Computed values

Calculations on Ga8P4As3Sb [P3m1, No. 156] (+1% strain applied along the [11-20] axis) with optPBE-vdW yield a volume of 23.4 Å³ per atom.
Calculations on Sc2BiSbTe6 [Cm, No. 8] with r²SCAN+D3(BJ) yield a volume of 31.6 Å³ per atom.
With GGA-PBEsol, we obtain for Ca2TaO4 [I4/mmm] a volume of 13.3 Å³ per atom.
With rev-vdW-DF2, we obtain for SnMoSe3Te [Pm, No. 6] a volume of 24.7 Å³ per atom.
With DFT-LDA, we obtain for Cl [Pbca] (at 4 GPa) a volume of 19.1 Å³ per atom. As measured, Cl (Cmce) at ambient pressure has a volume of 29.05 Å³/atom (diffraction).
Calculations on KYbSe2 [P63/mmc] with GGA-PBEsol yield a volume of 27.2 Å³ per atom. In the lab, KYbSe2 (R-3m) shows a volume of 27.68 Å³/atom (293 K, diffraction).
With r²SCAN, we obtain for In [R-3m, No. 166] a volume of 32.7 Å³ per atom. As measured, In (I4/mmm) has a volume of 26.02 Å³/atom (diffraction).
Calculations on Cd3PbTe4 [P-43m, No. 215] with WC yield a volume of 36.9 Å³ per atom.
Calculations on Pd2Au3In3 [P-62m, No. 189] with MACE-MPA-0 (machine-learned potential) yield a volume of 19.3 Å³ per atom.
Calculations on TiWNi2Si2 [P21/m, No. 11] (at a pressure of 2.5 GPa) with GGA-PBEsol yield a volume of 12.5 Å³ per atom.
With PET-OMat-S (machine-learned potential), we obtain for Ti2Co4CuRh [P4/mmm, No. 123] (at a pressure of 2.5 GPa) a volume of 12.0 Å³ per atom.
With r²SCAN, we obtain for SnGeO4 [Cmmm, No. 65] (+1.2% (100) biaxial strain) a volume of 10.9 Å³ per atom.
Calculations on α-Ga2O3 [R-3c] (-1.2% biaxial strain in the (10-10) plane) with r²SCAN yield a volume of 9.6 Å³ per atom. In experiments on unstrained Ga2O3 (C2/m), the volume is 10.44 Å³/atom (273 K, diffraction).
With PET-OMat-S (machine-learned potential), we obtain for V2InO6 [C2/m, No. 12] (+2.25% (001) biaxial strain) a volume of 12.2 Å³ per atom.
With r²SCAN, we obtain for Zn8SeTe7 [Pmm2, No. 25] a volume of 27.8 Å³ per atom.
Calculations on Cr2BiTe6 [P-31m, No. 162] (↑↓↑↓ spin stacking of (11-20) planes) with GGA-PBEsol yield a volume of 27.4 Å³ per atom.
Calculations on Cu2CdGeTe4 [I-42m] with SOGGA yield a volume of 27.6 Å³ per atom.
With PET-MAD-S 1.6+D3(BJ) (machine-learned potential), we obtain for CSe2 [Pnma, No. 62] a volume of 29.2 Å³ per atom.
Calculations on Au3Mg [I4/mmm, No. 139] with EAM (force field) yield a volume of 17.6 Å³ per atom. Measurements on Au3Mg (Cmcm) find a volume of 16.92 Å³/atom (diffraction).
With GGA-PBEsol, we obtain for BaZn2Bi2 [I4/mmm] (+1% uniaxial strain along [110]) a volume of 27.4 Å³ per atom.
Calculations on TaVCN [R-3m, No. 166] with GGA-PBEsol yield a volume of 9.8 Å³ per atom.
With vdW-DF2, we obtain for Ga3Al5As3Sb5 [R3m, No. 160] a volume of 29.8 Å³ per atom.
Calculations on MoRh2 [I4/mmm, No. 139] with TM yield a volume of 14.3 Å³ per atom.
With r²SCAN, we obtain for Ag2InBi3 [Amm2] (+1% biaxial strain in the (001) plane) a volume of 26.8 Å³ per atom.